crystal, symmetry, case, theory, remark, result, measured
(01-15)-oriented Cs1 O6 Te2 surface, "R-3m, No. 166", -, r²SCAN, may be polar, surface energy 0.7 J/m², -
K12BaY13SbS25, P1, -, HSE06, -, calculated band gap 2.0 eV, -
(221)-oriented Heusler Cu2TiIn surface, "Fm-3m, No. 225", -, r²SCAN, -, surface energy 1.6 J/m², -
AcTh3Ru4, Pm, -, r²SCAN, -, volume 23 Å³ per atom, -
(10-1)-oriented Ge2 K2 O7 Si1 surface, "P21, No. 4", -, r2SCAN+rVV10, -, surface energy 0.8 J/m², -
C3 Mn7, "Pnma, No. 62", -, r²SCAN, -, formation energy 0.0 eV per atom, "formation enthalpy -112.2 kJ/mol, or -0.1163 eV/atom (298 K)"
In3 Sb1 Te4, "R-3m, No. 166", -, r2SCAN+rVV10, -, net magnetic moment 0.0 μB per atom, -
Mn15 O16, "I41/amd, No. 141", "ion: Cu, by: interstitial, directions: 1", "r2SCAN+U (on a learned potential's structures, which DFT didn't relax again where its forces were small, with any size correction from that potential's own relaxations)", here with no correction for the supercell's size, migration barrier for interstitial Cu along the easiest path 3.35 eV, -
Ca8Gd15AuO32, R-3m, -, HSE06, -, density 6.15 g/cm³; energy above competing phases 100 meV/atom, -
Be1 Ga5 Mg3, "P-62m, No. 189", -, r²SCAN, -, formation energy -0.1 eV per atom, -
Bi3 O11 Pd3, "Pn-3, No. 201", -, r²SCAN, -, calculated band gap 0.0 eV, -
Al1 B6 Gd1 Na1 O18 Sr4 Y1, "P1, No. 1", -, r²SCAN, -, density 4.40 g/cm³; energy above competing phases 15 meV/atom; cohesive energy 6.48 eV/atom, -
HfCoAs, F-43m, -, r²SCAN, -, density 10.81 g/cm³; energy above competing phases -50 meV/atom; cohesive energy 5.47 eV/atom, -
Hf2 In2 N1, "R-3m, No. 166", -, r²SCAN, -, density 10.70 g/cm³; cohesive energy 5.36 eV/atom; states at Fermi level 0.345 per eV per atom, -
InAlTeO6, P312, (0001) surface, r2SCAN+rVV10, about 0.7 eV less on a face of like energy, semilocal ionisation energy 8.14 eV; semilocal electron affinity 5.37 eV, -
B3 C3 Mg2, "P63/mcm, No. 193", face: (0 0 1), r²SCAN, -, mean surface energy of the equilibrium shape 1.39 J/m²; share of the equilibrium shape on its main form of face 46 %; flatness of the equilibrium shape 2.2; elongation of the equilibrium shape 1; sphericity of the equilibrium shape 0.84; formation energy of a 5 nm particle -0.032 eV per atom, -
(100)-oriented Al2 Hg3 Li2 Mg2 S9 surface, "Cm, No. 8", -, r2SCAN+rVV10, -, surface energy 0.5 J/m², -
tetragonal Nb5Ge3, -, face: (0 0 1), r²SCAN, -, share of the equilibrium shape on {001} 2 %, -
Mn1 O6 Te1 Zn1, "P312, No. 149", -, r2SCAN+U, -, volume 11 Å³ per atom, -
Br1 Nb1 O2, "Pnma, No. 62", V_O defect, the study of a defect in HSE06 (with r2SCAN+rVV10's lattice and size correction), -, "defect's donor level by HSE06, below the conduction-band bottom 0.36 eV; defect's deepest level by HSE06, from the nearer band edge 1.07 eV", -
Cu3 S1 Se2, "Cmcm, No. 63", -, HSE06, -, calculated band gap 0.0 eV, -
zincblende MnSe, -, -, HSE06, -, net magnetic moment 0.0 μB per atom, -
Li2H4TeO6, C2/m, (021) surface, r2SCAN+rVV10, perhaps lowered by a distortion, surface energy 0.4 J/m², -
Ba2ZnHfGeO3, P4/nmm, -, r²SCAN, -, bulk modulus 94 GPa, -
Ba2TiO4, I4/mmm, -, "an optimally tuned hybrid (PBE-based, with a spin-orbit correction)", -, "calculated excess of the least direct gap over the band gap, by the optimally tuned hybrid 0.12 eV", -
B1 Br1 H4 Na2, "I41/a, No. 88", -, HSE06, -, calculated band gap 6.8 eV, -
Ca3 F11 Ta1, "P-1, No. 2", -, "a learned potential, on a structure that the potential relaxed and DFT didn't", -, "volume by a learned potential, on a structure that it relaxed and DFT didn't 12.43 Å³ per atom; formation energy by a learned potential, on a structure that it relaxed and DFT didn't -3.883 eV per atom; energy above rivals by a learned potential, on a structure that it relaxed and DFT didn't 50 meV per atom", -
O13 Sr2 Ti6, "C2/m, No. 12", -, r2SCAN+U+rVV10, -, density 4.32 g/cm³; energy above competing phases 25 meV/atom, -
Ca1 O6 Ta2, "Pbcn, No. 60", -, HSE06, -, volume 13 Å³ per atom, Ca1 O6 Ta2 (Pnma): volume 12.41 Å³/atom (diffraction)
ordered TlCd0.5Zn0.5F3, "P2/c, No. 13", -, HSE06, -, calculated band gap 3.8 eV, -
B1 Ru1, "P63/mmc, No. 194", H_i defect, r²SCAN, -, binding energy of one added H atom -0.97 eV; volume that one added H atom takes up 2.9 Å³; change of the cell's net moment with one H atom added 0.00 μB, -
Hf1 Mg2 O6 V2, "Pnma, No. 62", "Vac_V^0 defect, under vanadium-rich conditions", r2SCAN+U, -, formation energy 0.7 eV, -